Simulation summary

Experiment gives TaC (Fm-3m) a volume of 11.04 Å³/atom (diffraction). According to PBEsol+SOC, rocksalt tantalum monocarbide has an average volume per atom of 11 Å3/atom.

As measured, unstrained Sn (I41/amd) has a resistivity of 13.1 μΩ cm (single crystal, along c, at standard temperature) and an electron–phonon coupling constant of 0.72 (inversion of superconducting tunnelling spectra). As measured, unstrained Sn (β, I41/amd) has a resistivity of 9.9 μΩ cm (single crystal, in the basal plane, 298 K). At the PBEsol level, β-elemental tin ((001) biaxial strain, ε = +2.4%) shows a lowest zone-center optical phonon frequency (negative if imaginary) of 37.68 cm-1, a ρab (phonon-limited, 300 K) of 9.648 μΩ-cm, a c-axis electron-phonon resistivity at 300 K of 13.01 μΩ-cm, an electron-phonon interaction constant lambda of 0.812 and a conduction-electron mean free path at 300 K of 8.280 nm.

According to PBEsol, hexagonal lanthanum oxysulphide has an elastic tensor component C33 of 166.3 GPa, an elastic tensor component C44 of 64.48 GPa, a Poisson's ratio from the Hill-averaged bulk and shear moduli of 0.287, a longitudinal sound speed in the polycrystalline material of 5.503 km s⁻¹, a polycrystalline shear wave velocity of 3.006 km s⁻¹ and a Debye temperature (elastic) of 372.7 K.

According to GFN1-xTB (tight binding), cubic gallium(III) phosphide ((001) biaxial strain, ε = -1.6%) has a strain-induced change in total energy of 3.982 meV atom⁻¹ and an average in-plane normal stress (+ tensile, − compressive) of -1.812 GPa.